Calculated properties

DFT (r2SCAN) gives Y2Ge3 (space group Immm) an E_form of -0.81 eV atom⁻¹.
r²SCAN+rVV10 predicts that NaGdCl4 (space group No. 2) has an E_form of -2.50 eV atom⁻¹.
G₀W₀@r²SCAN, before the exciton predicts that zinc-blende BP (space group F-43m) has a calculated G₀W₀ quasiparticle gap (excitonic effects neglected) of 2.14 eV.
DFT (r2SCAN) predicts that Ba2MgB6O12 (space group No. 148) has an E_form of -2.87 eV atom⁻¹.
DFT (r2SCAN) predicts that FeCo4 (space group No. 87) has an E_form of 0.00 eV atom⁻¹.
PBEsol+DMFT at 600 K with a fixed double counting gives NbNiAs (space group Pnma) (double counting: fixed, bands: pbesol, kelvin: 600) a share of the density of states projected onto magnetic ions at the poorer gap edge in dynamical mean-field theory (0 if there is no gap or a wide band sets it) of 0.00 %.
DFT (r2SCAN) gives the (001) face of Cu4ZrSe4 (space group No. 121) a surface energy per unit area of 0.58 J m⁻².
DFT (r2SCAN) gives the (001) surface of MnZnGe (space group P4/nmm) an electron work function of 4.60 eV.
DFT (r2SCAN) predicts that the (101) face of LaCu (space group No. 62) has an electron work function of 2.37 eV.
r²SCAN, harmonic gives Sr2PF (space group No. 59) a lowest Γ-point optical phonon frequency (r2SCAN, negative if imaginary) of 61 cm-1, a maximum Γ-point phonon frequency ω_max (r²SCAN, no non-analytic term correction) of 295 cm-1, a lowest cell-doubling phonon frequency (r2SCAN, negative if imaginary) of 36 cm-1, a r²SCAN minimum phonon frequency (negative if imaginary, otherwise set to 0) of 0 cm-1, a max. phonon freq. (r2SCAN) of 317 cm-1 and a mean vibrational frequency from the r²SCAN functional of 166 cm-1.
DFT (r2SCAN) gives Co3GeSe5 (space group No. 10) a B0 of 113 GPa.
DFT (r2SCAN) gives the (110) face of CaN2 (space group No. 139) an electron work function of 2.12 eV.
DFT (r2SCAN) predicts that Ti3NiO (space group No. 63) has a shear modulus G of 93 GPa and an elastic modulus of 240 GPa.
the RPA on the volume (on r²SCAN's orbitals) gives CrB-type YSi (space group No. 63) a RPA equilibrium volume of 21.41 Å³ per atom.
r²SCAN+DMFT at 600 K gives MgNiAs2O6 (space group No. 1) (double counting: following, bands: r2scan, kelvin: 600) a relative contribution of one type of magnetic ion to the states at the poorer band edge (DMFT) of 10 %.
DFT (r2SCAN) predicts that Zr5Mo (space group No. 12) has a magnetization M of 0.00 μ_B/atom.
r²SCAN+rVV10 predicts that the (210) face of POBr2F (space group No. 62) has a surface energy per unit area of 0.10 J m⁻².
DFT (r2SCAN) predicts that Fe3Pd13 (space group No. 123) has a maximum local magnetic moment of 3.57 μB, a magnetization of 0.73 T, a magnitude of the spin polarization at the Fermi level of 52 % and an energy change from FM to the most stable non-FM ordering of 10 meV per magnetic atom.
DFT (r2SCAN) predicts that double perovskite LiLa2ReO6 has a volume of 12.5 Å³ per atom.
the RPA on formation and cohesion (on r²SCAN's orbitals) predicts that Pd5TlSe (space group No. 123) has a cohesive energy E_coh from ACFDT-RPA of 3.49 eV atom⁻¹ and a ΔEf^RPA of -0.28 eV atom⁻¹.
r²SCAN+rVV10 gives LiSrP3O9 (space group No. 2) a shear modulus G of 33 GPa and an elastic modulus of 83 GPa.
DFT (r2SCAN) gives Ba4Zn (space group No. 139) a density ρ of 3.89 g/cm3, a cohesive energy Ec of 2.01 eV atom⁻¹ and a DOS(EF) of 0.97 per eV per atom.
hybrid DFT (HSE06) predicts that rhombohedral SbI3 (space group R-3) has a calculated E_gap of 2.61 eV. Experiment gives it a band gap of 2.3 eV.
r²SCAN+rVV10 gives SrMg2Bi2 (space group No. 164) a shear modulus G of 26 GPa and an elastic modulus of 64 GPa.
DFT-PBEsol predicts that the (10-11) face of Nb4AlC2 (space group No. 194) has a surface energy per unit area of 2.72 J m⁻².
r²SCAN+rVV10 gives ZnCr2F12 (space group No. 2) (remark: the magnetic order is undecided) a maximum local magnetic moment of 0.83 μB, a magnetization of 0.13 T and an energy change from FM to the most stable non-FM ordering of 0.0 meV per magnetic atom.
HSE06+D3 predicts that ZnBe2Te3 (space group No. 44) has a volume of 23.2 Å³ per atom.
the RPA on formation and cohesion (on r²SCAN's orbitals) predicts that Cu3Au-type TaIr3 has a cohesive energy E_coh from ACFDT-RPA of 8.18 eV atom⁻¹ and a ΔEf^RPA of -0.73 eV atom⁻¹.
DFT (r2SCAN) predicts that LiIr2O6 (space group P321) (remark: the magnetic order is undecided) has a maximum local magnetic moment of 0.26 μB, a magnetization of 0.00 T, a magnitude of the spin polarization at the Fermi level of 1 % and an energy change from FM to the most stable non-FM ordering of -2 meV per magnetic atom.
hybrid DFT (HSE06) gives B1 LiBr a calculated smallest valence-to-conduction band separation at the same k-point of 6.31 eV and a calculated fundamental gap including spin–orbit effects of 6.13 eV. Measurements on it find a band gap of 7.6 eV and a band gap of 7.6 eV (rock salt, mostly low-temperature values).
r²SCAN+U gives BaCuB2O5 (space group C2) (remark: the magnetic order is undecided) a maximum local magnetic moment of 0.70 μB, a magnetization of 0.098 T and an energy change from FM to the most stable non-FM ordering of 0.0 meV per magnetic atom.
r²SCAN+U predicts that FeTa2S6 (space group P-31m) has a density ρ of 5.65 g/cm3.